First-principles data

VO2Cl (space group Ima2) | r2SCAN+U | volume 15.5 Å³ per atom
La3Ir9Pb2B4 (space group C2/m), no spin | r2SCAN meta-GGA | volume 16.4 Å³ per atom
3R-tantalum diselenide (space group R3m, No. 160) | optB86b-vdW | volume 22.0 Å³ per atom; vs expt.: TaSe2 (P63/mmc): volume 21.58 Å³/atom (diffraction)
BaMnOS (space group Cmcm, No. 63) | r2SCAN+rVV10 | volume 19.8 Å³ per atom
BiCaO3 (space group R3, No. 146) | r2SCANh | volume 14.8 Å³ per atom
Hf2S2Ti3 (space group C2/c, No. 15) | r2SCAN meta-GGA | volume 16.4 Å³ per atom
PbF2 (space group Fm-3m) | r2SCAN meta-GGA | volume 17.3 Å³ per atom; vs expt.: volume 17.46 Å³/atom (diffraction)
Br4Cl2MnNb (space group C2, No. 5) | r2SCAN+U+rVV10 | volume 27.9 Å³ per atom
Li2La6As7 (space group R-3) | r2SCAN meta-GGA | volume 27.9 Å³ per atom
CoNiSc2 (space group Fm-3m, No. 225) | DFT (PBE) | volume 15.5 Å³ per atom
CeNi2Sb2 (space group P4/nmm, No. 129) | DFT (PBE) | volume 20.1 Å³ per atom
LaO6RbTi2 (space group Amm2, No. 38) | r2SCAN meta-GGA | volume 12.3 Å³ per atom
GdCdAlTiO6 (space group Pc) | r2SCANh | volume 10.6 Å³ per atom
BTh (space group Cmcm, No. 63) | r2SCAN meta-GGA | volume 20.7 Å³ per atom
bismuth sulfide (Bi2S3) (space group Pnma, No. 62) | HSE06+D3 | volume 23.5 Å³ per atom; vs expt.: volume 25.36 Å³/atom (diffraction)
KNaS (space group P-43m, No. 215) | r2SCAN meta-GGA | volume 28.2 Å³ per atom